ordered PbSe0.5Te0.5(100) surface [Pmn21], d_slab = 9.1 Å / WC / calculated Eg: 0.81 eV [experimental value: bulk PbSe0.5Te0.5 (alloy, Fm-3m): band gap 0.3 eV (300 K, optical gap)]
WRh3Al2(101) surface [P4/mmm], d_slab = 11.0 Å / r²SCAN+SOC / calculated Eg: 0.00 eV
Ag2Cu3Al [P2/m], (001) surface, 13.1 Å film / HSE06 / calculated Eg: 0.00 eV
FeCr2S4(001) surface [C2/m], d_slab = 15.3 Å / HSEsol / calculated Eg: 0.00 eV
Ba2Y2O5(010) surface [C2/m], d_slab = 8.5 Å / PBEsol / calculated Eg: 2.52 eV
BiGaTeO6(11-20) surface [P312], d_slab = 5.2 Å / HSE06 / calculated Eg: 3.81 eV [experimental value: bulk BiGaTeO6 (P312): band gap 3.49 eV (298 K, UV-vis diffuse reflectance)]
Fe6SiGe2(10-10) surface [P-62m], d_slab = 22.3 Å / BEEF-vdW / calculated Eg: 0.00 eV
Cu3Au-type MnPt3(311) surface, d_slab = 5.8 Å / PBEsol+SOC / calculated Eg: 0.00 eV